First-principles data

double perovskite La2CrFeO6 (space group R-3), -1.5% uniaxial strain along [1-100] by MACE-MPA-0+D3(BJ) (machine-learned potential) -> volume 12.2 Å³/atom
BaMgSn2O6 (space group P4/mmm) by GGA-PBEsol -> formation energy -1.92 eV/atom
Rb2K2Mn2O5 (space group P21/c) by r²SCAN -> calculated gap between filled and empty bands at the mesh's k-points, which can be wider than the band gap (0 if under 0.1 eV) 0.10 eV
Pb2ZrTiO6 (lead zirconate titanate 50/50) (space group P4mm) by GGA-PBE -> static dielectric constant 78.5; vs experiment: PbZr0.5Ti0.5O3 (tetragonal perovskite, mainly c-axis oriented, slight rhombohedral content, P4mm): static permittivity 250 (film, along c, 300 K, LCR meter)
Ta3PtSi4 (space group Pm) by GGA-PBEsol -> volume 15.1 Å³/atom
GeSiS4 (space group I-4) by r²SCAN -> mean electron effective mass 0.93 m_e
Fe4AsP (space group P4mm) by GGA-PBE -> net magnetic moment 0.00 μB/atom
Au2AlSn (space group P-6m2) by GGA-PBEsol -> volume 20.3 Å³/atom